Simulation summary

| Formula | Space group | System | Functional | Remark | Result | measured |
|---|---|---|---|---|---|---|
| monoclinic Sr6SeTe5 (010) surface | C2/m, no. 12 | film 13.9 angstroms in thickness | HSE12s | - | calculated bandgap energy 2.23 eV | - |
| delafossite silver indium oxide | - | Pd replacing In (Pd(In)), site fraction 1/7 | HSE06 | doubtful: it includes the strain energy of another functional's geometry | substitutional energy 3.81 eV | - |
| orthorhombic Ta4Mo3Ir | Pmmm, no. 47 | neutral Mo vacancy (V(Mo)) (8-fold site), pure-element reservoirs, 32-atom supercell | r2SCAN | - | formation enthalpy 3.40 eV | - |
| beta-magnesium molybdate | - | Cu replacing Mg (Cu(Mg)) (site 1 of 2), site fraction 1/4 | HSE06 | doubtful | calculated widest band gap in the vicinity of the Fermi level 3.521 eV | undoped MgMoO4 (C2/m): band gap = 4.97 eV (single crystal, optical absorption edge) |
| trigonal Hf3S3Se2Te | P3m1, no. 156 | As replacing Te (As(Te)), site fraction 1/4 | rVV10 | - | near-Fermi-level density of states (DOS, window half-width ≈ 0.4 eV) 0.160 states/eV per atom | - |
| monoclinic CdGa4Sb4Se | Cm, no. 8 | Te replacing Sb (Te(Sb)) (site 2 of 4), site fraction 1/12 | HSE06 | doubtful | substitutional energy 0.52 eV | - |
| tetragonal Ta2Al | I4/mcm, no. 140 | - | r²SCAN+SOC | - | near-Fermi-level density of states (DOS, window half-width ≈ 0.2 eV) 0.592 states/eV per atom | - |
| tetragonal Ga2S2Te | I4_1md, no. 109 | - | HLE16 | - | calculated widest band gap in the vicinity of the Fermi level 2.550 eV; calculated ε(lowest unoccupied) − ε(highest occupied) 2.550 eV | - |